| formula | symmetry | system | functional | result | measured |
|---|---|---|---|---|---|
| GeSSe | - | freestanding sheet | MACE-MPA-0 (machine-learned potential) | lowest zone-center optical phonon frequency (negative if imaginary) 123.0 cm⁻¹ | - |
| theta-Al2O3 | C2/m | +1% uniaxial strain along [010] | rigid-ion Morse (force field) | lowest zone-center optical phonon frequency (negative if imaginary) 178.2 cm⁻¹ | - |
| Ga4AlN5 | R-3m | - | SevenNet-l3i5 (machine-learned potential) | lowest zone-center optical phonon frequency (negative if imaginary) 71.64 cm⁻¹ | - |
| GeSnS4 | - | sheet | GGA-PBEsol | lowest zone-center optical phonon frequency (negative if imaginary) 85.84 cm⁻¹ | - |
| β-tin(IV) nitride | P63/m, no. 176 | - | GGA-PBEsol | lowest zone-center optical phonon frequency (negative if imaginary) 32.17 cm⁻¹ | - |
| Ga5P4As | I-4m2 | - | GGA-PBE | lowest zone-center optical phonon frequency (negative if imaginary) 68.37 cm⁻¹ | - |
| tantalum(IV) sulfide | R-3m, no. 166 | - | vdW-DF2 | lowest zone-center optical phonon frequency (negative if imaginary) 155.0 cm⁻¹ | - |
| SnSi11 | P-4m2, no. 115 | under biaxial strain of +1% in the (001) plane | GFN1-xTB (tight binding) | lowest zone-center optical phonon frequency (negative if imaginary) 51.58 cm⁻¹ | - |
| ordered Cd0.5Zn0.5Se0.5Te0.5 | P3m1, no. 156 | uniaxially strained by +1.6% along [11-20] | GGA-PBEsol | lowest zone-center optical phonon frequency (negative if imaginary) 36.82 cm⁻¹ | - |
| B3PAsSb | Imm2 | - | MACE-MPA-0 (machine-learned potential) | lowest zone-center optical phonon frequency (negative if imaginary) 118.4 cm⁻¹ | - |
| β-silicon nitride | P63/m, no. 176 | relaxed from P63/m | GGA-PBE | lowest zone-center optical phonon frequency (negative if imaginary) 176.3 cm⁻¹; ⟨ε_∞⟩ 4.272 | electronic permittivity = 4 |
| BScN2 | P-4m2 | - | GGA-PBEsol | lowest zone-center optical phonon frequency (negative if imaginary) 211.8 cm⁻¹ | - |
| TaVO5 | Pmn21, no. 31 | under biaxial strain of +1.6% in the (010) plane | PET-OMAD-S+D3(BJ) (machine-learned potential) | lowest zone-center optical phonon frequency (negative if imaginary) 10.26 cm⁻¹ | - |
| In3Sn | I4/mmm | - | PET-OMat-S (machine-learned potential) | lowest zone-center optical phonon frequency (negative if imaginary) 54.89 cm⁻¹ | - |
| ordered CdSe0.5Te0.5 | P3m1, no. 156 | under biaxial strain of +2.25% in the (0001) plane | PBE+D3 | lowest zone-center optical phonon frequency (negative if imaginary) 26.22 cm⁻¹ | - |
| Na4AsBr | I4/mmm, no. 139 | under biaxial strain of -3% in the (001) plane | DFT-LDA | lowest zone-center optical phonon frequency (negative if imaginary) -31.44 cm⁻¹ | - |
| CoPdNi | P3m1, no. 156 | - | MACE-MPA-0 (machine-learned potential) | lowest zone-center optical phonon frequency (negative if imaginary) 98.93 cm⁻¹ | - |
| Li2PdIn | F-43m, no. 216 | with the lattice vectors of Li2PdAl | PET-MAD-S 1.6 (machine-learned potential) | lowest zone-center optical phonon frequency (negative if imaginary) 183.0 cm⁻¹ | - |
| AuReO4 | I41/a, no. 88 | - | GGA-PBEsol | lowest zone-center optical phonon frequency (negative if imaginary) 28.92 cm⁻¹ | - |
| hcp zinc | - | uniaxially strained by +2% along [0001] | GGA-PBEsol | lowest zone-center optical phonon frequency (negative if imaginary) 71.22 cm⁻¹ | - |
| wurtzite AlAs | P63mc | - | RPBE | lowest zone-center optical phonon frequency (negative if imaginary) 73.49 cm⁻¹ | - |
| D019 trititanium aluminide | - | - | SevenNet-l3i5 (machine-learned potential) | lowest zone-center optical phonon frequency (negative if imaginary) 122.8 cm⁻¹ | - |
| AgV2Sb3 | P-4m2, no. 115 | - | PET-OMat-S (machine-learned potential) | lowest zone-center optical phonon frequency (negative if imaginary) 65.16 cm⁻¹ | - |
| ordered Ba0.5Sr0.5MnO3 | P-6m2, no. 187 | - | CHGNet 0.3.0 (machine-learned potential) | lowest zone-center optical phonon frequency (negative if imaginary) -75.45 cm⁻¹ | - |
| SnSi5C6 | R3, no. 146 | - | GFN1-xTB (tight binding) | lowest zone-center optical phonon frequency (negative if imaginary) 160.2 cm⁻¹ | - |
| Ta4NbV3C4 | Pm, no. 6 | - | MACE-MPA-0 (machine-learned potential) | lowest zone-center optical phonon frequency (negative if imaginary) 73.83 cm⁻¹ | - |
| InBN2 | P3m1 | - | optB88-vdW | lowest zone-center optical phonon frequency (negative if imaginary) 119.9 cm⁻¹ | - |
| SrPd5 | P6/mmm, no. 191 | - | GGA-PBE | lowest zone-center optical phonon frequency (negative if imaginary) 59.33 cm⁻¹ | - |
| Ba2SrSO6 | Fm-3m, no. 225 | - | PET-MAD-S 1.6 (machine-learned potential) | lowest zone-center optical phonon frequency (negative if imaginary) 122.7 cm⁻¹ | - |
| SnCdO2 | - | sheet | r²SCAN | lowest zone-center optical phonon frequency (negative if imaginary) 110.0 cm⁻¹ | - |
| sodium thioarsenate | I-43m, no. 217 | with the lattice vectors of Na3PS4 | GGA-PBEsol | lowest zone-center optical phonon frequency (negative if imaginary) 80.71 cm⁻¹; ⟨ε_∞⟩ 4.954; orientationally averaged refractive index in the long-wavelength limit 2.226; linear birefringence (e-ray index minus o-ray index) 0.000 | - |
| cubic perovskite RbZnF3 | Pm-3m | - | GGA-PBEsol | lowest zone-center optical phonon frequency (negative if imaginary) 116.7 cm⁻¹; ⟨ε_∞⟩ 2.551; orientationally averaged refractive index in the long-wavelength limit 1.597; linear birefringence (e-ray index minus o-ray index) 0.000 | refractive index = 1.508 (powder, at 589 nm, grain immersion) |